HISS gives a (11-20)-oriented surface of V2CSn MAX phase (P63/mmc) (6.2 Å thick) (remark: doubtful: it includes the strain energy of another functional's geometry) a γ_surf of 2.08 J m⁻².

Measurements on Bi1.5In0.5Se3 (alloy, R-3m) find a band gap of 0.6 eV (film, optical). hybrid DFT (HSE06) predicts that InBi3Se6 (Cmc21) has a calculated band gap E_g of 1.39 eV.

r2SCAN+rVV10 predicts that a (010)-oriented surface of HfFe2PbO6 (Pmn21) (11.1 Å thick) (remark: not the ground state) has a γ_surf of 0.92 J m⁻².

hybrid DFT (HSE06) gives neutral Nb_{Ta} (site 2 of 4) in WNbTa4P6 (Imm2) (36 atoms per supercell, pure elements as reference) (remark: doubtful: it includes the strain energy of another functional's geometry) a formation energy E_f of -0.18 eV.